Simulation summary

We ran HSE06@PBE on anti-Ruddlesden-Popper Sr₄Sb₂O (I4/mmm) and found that its calculated band gap is 1.69 eV.
When Ta₂Nb₂WP₅ (R-3m) is calculated with LAK, the calculated band gap is 0.00 eV.
In experiments on unstrained Ba2ZrTiO6 (alloy, Pm-3m), the band gap is 3.3 eV (diffuse reflectance). When Ba₂ZrTiO₆ (Amm2) (ε_biax = +3% in the (001) plane) is calculated with HSE06, the calculated band gap is 4.09 eV.
We ran HSE06@PBE on CSi₃O₈ (Cmmm) and found that its calculated band gap is 4.15 eV.
When SnGe3 (P-4m2) (+2% uniaxial strain along [110], other dimensions held) is calculated with PBE, the calculated band gap is 0.00 eV.
We ran PW91 on W₂Co₃Ni₃ (Pmmm) and found that its calculated band gap is 0.00 eV.
In the lab, WS2 (P63/mmc) shows a band gap of 1.35 eV (2H, single crystal, 300 K, indirect, optical absorption). We ran GW (G0W0@PBE) on WS₂ (P6₃/mmc) (remark: doubtful: the step to a band edge, which was taken from another method's bands, may not hold here) and found that its calculated band gap is 1.34 eV.
When WSiC₂ (R3m) (+0.75% uniaxial deformation along [0001]) is calculated with PBE+SOC, the calculated band gap is 0.00 eV.